Calculated properties

compound & symmetry & functional & result & lab value \\
\hline
Ti3Ir2Ga3 & P-62m & r²SCAN & ω$_{p}$ (E ∥ a) 1.7 eV; ħω_p,c 2.8 eV & - \\
ThSi2-type BaGe$_{2}$ & - & r²SCAN & ω$_{p}$ (E ∥ a) 2.9 eV; ħω_p,c 2.2 eV & - \\
hexagonal YGa$_{2}$ & P6/mmm & r²SCAN & plasma frequency 4.8 eV; root-mean-square Fermi velocity 0.71 ×10⁶ m/s; ω$_{log}$ 10 meV; ħω̄_2 13 meV; λ⟨(ħω)²⟩ 100 meV²; λ-weighted median phonon energy 9.4 meV & - \\
hexagonal BaAu$_{2}$ & P6/mmm & PBEsol+SOC & plasma frequency 4.2 eV; root-mean-square Fermi velocity 0.73 ×10⁶ m/s; ω$_{log}$ 6.1 meV; ħω̄_2 7.7 meV; λ⟨(ħω)²⟩ 18 meV²; λ-weighted median phonon energy 5.6 meV & - \\
tetragonal HfSiSe & P4/nmm & PBEsol+SOC & plasma frequency 2.5 eV; root-mean-square Fermi velocity 0.55 ×10⁶ m/s; ω$_{log}$ 21 meV; ħω̄_2 27 meV; λ⟨(ħω)²⟩ 110 meV²; λ-weighted median phonon energy 21 meV & - \\
monoclinic Sc$_{3}$SiSe$_{2}$ & C2/c & r²SCAN & plasma frequency 3.8 eV; root-mean-square Fermi velocity 0.59 ×10⁶ m/s; ω$_{log}$ 23 meV; ħω̄_2 26 meV; λ⟨(ħω)²⟩ 150 meV²; λ-weighted median phonon energy 24 meV & - \\
trigonal Sc$_{2}$PtAuGe$_{2}$ & P3m1 & PBEsol+SOC & plasma frequency 3.5 eV; root-mean-square Fermi velocity 0.52 ×10⁶ m/s; ω$_{log}$ 14 meV; ħω̄_2 18 meV; λ⟨(ħω)²⟩ 89 meV²; λ-weighted median phonon energy 14 meV & - \\
orthorhombic Rh$_{2}$B & Pnma & r²SCAN & plasma frequency 3.3 eV; root-mean-square Fermi velocity 0.26 ×10⁶ m/s; ω$_{log}$ 16 meV; ħω̄_2 23 meV; λ⟨(ħω)²⟩ 290 meV²; λ-weighted median phonon energy 16 meV & - \\
rhombohedral Ge$_{5}$Te$_{6}$ & R-3m & r²SCAN & ω$_{p}$ (E ∥ a) 3.4 eV; ħω_p,c 2.4 eV & - \\
beta-Sn & - & PBEsol+SOC & plasma frequency 9.0 eV; root-mean-square Fermi velocity 1.34 ×10⁶ m/s; DOS at E$_{F}$ summed over both spin channels 0.47 per eV per atom; electron–phonon mass-enhancement parameter λ 0.77; λ$_{tr}$ 0.71; median phonon energy weighted by α_tr²F(ω)/ω 9.7 meV & electron–phonon coupling constant = 0.6 (by McMillan's formula, inverted McMillan formula from Tc and the Debye temperature) \\
ThRu & Cmcm & r²SCAN & ω$_{p}$ (E ∥ a) 4.8 eV; plasma energy ħω_p in the b direction 2.6 eV; ħω_p,c 4.9 eV & - \\
tetragonal YZr$_{4}$N$_{4}$ & I4/m & r²SCAN & ω$_{p}$ (E ∥ a) 3.7 eV; ħω_p,c 4.8 eV & - \\
full-Heusler Ru$_{2}$TiGa & - & r²SCAN & plasma frequency 4.6 eV; root-mean-square Fermi velocity 0.38 ×10⁶ m/s; ω$_{log}$ 20 meV; ħω̄_2 22 meV; λ⟨(ħω)²⟩ 250 meV²; λ-weighted median phonon energy 20 meV & - \\
tetragonal Mg$_{14}$ZnIn & P4/mmm & r²SCAN & ω$_{p}$ (E ∥ a) 7.2 eV; ħω_p,c 7.3 eV & - \\
rock salt TiC & - & r²SCAN & plasma frequency 3.8 eV; root-mean-square Fermi velocity 0.67 ×10⁶ m/s; ω$_{log}$ 50 meV; ħω̄_2 58 meV; λ⟨(ħω)²⟩ 690 meV²; λ-weighted median phonon energy 64 meV & - \\
LaPtAgAl2 & P4/nmm & PBEsol+SOC & plasma frequency 4.0 eV; root-mean-square Fermi velocity 0.45 ×10⁶ m/s; DOS at E$_{F}$ summed over both spin channels 0.61 per eV per atom; electron–phonon mass-enhancement parameter λ 0.51; λ$_{tr}$ 0.53; median phonon energy weighted by α_tr²F(ω)/ω 10 meV & - \\
tetragonal Zr$_{2}$CuSb$_{3}$ & P-4m2 & r²SCAN & plasma frequency 3.6 eV; root-mean-square Fermi velocity 0.53 ×10⁶ m/s; DOS at E$_{F}$ summed over both spin channels 0.39 per eV per atom; electron–phonon mass-enhancement parameter λ 0.37; λ$_{tr}$ 0.41; median phonon energy weighted by α_tr²F(ω)/ω 13 meV & - \\
α-Ti$_{3}$AlC$_{2}$ & - & r²SCAN & plasma frequency 3.3 eV; root-mean-square Fermi velocity 0.42 ×10⁶ m/s; ω$_{log}$ 37 meV; ħω̄_2 46 meV; λ⟨(ħω)²⟩ 410 meV²; λ-weighted median phonon energy 35 meV & - \\
tetragonal Nb$_{3}$Ge$_{2}$ & P4/mbm & r²SCAN & plasma frequency 3.7 eV; root-mean-square Fermi velocity 0.37 ×10⁶ m/s; ω$_{log}$ 16 meV; ħω̄_2 18 meV; λ⟨(ħω)²⟩ 300 meV²; λ-weighted median phonon energy 15 meV & - \\
orthorhombic Pd$_{2}$B & Pnnm & r²SCAN & ω$_{p}$ (E ∥ a) 6.0 eV; plasma energy ħω_p in the b direction 7.0 eV; ħω_p,c 4.1 eV & - \\
A15 W & - & PBEsol+SOC & plasma frequency 3.3 eV; root-mean-square Fermi velocity 0.45 ×10⁶ m/s; ω$_{log}$ 18 meV; ħω̄_2 19 meV; λ⟨(ħω)²⟩ 100 meV²; λ-weighted median phonon energy 17 meV & W (Im-3m): plasma energy = 6.4 eV \\
tetragonal Ti$_{2}$Rh & I4/mmm & r²SCAN & plasma frequency 4.0 eV; root-mean-square Fermi velocity 0.49 ×10⁶ m/s; ω$_{log}$ 25 meV; ħω̄_2 28 meV; λ⟨(ħω)²⟩ 130 meV²; λ-weighted median phonon energy 27 meV & - \\
tetragonal Nb$_{3}$B$_{2}$ & P4/mbm & r²SCAN & ω$_{p}$ (E ∥ a) 4.3 eV; ħω_p,c 5.5 eV & - \\
tetragonal YPd$_{5}$As & P4/mmm & r²SCAN & plasma frequency 3.2 eV; root-mean-square Fermi velocity 0.48 ×10⁶ m/s; ω$_{log}$ 13 meV; ħω̄_2 16 meV; λ⟨(ħω)²⟩ 57 meV²; λ-weighted median phonon energy 14 meV & - \\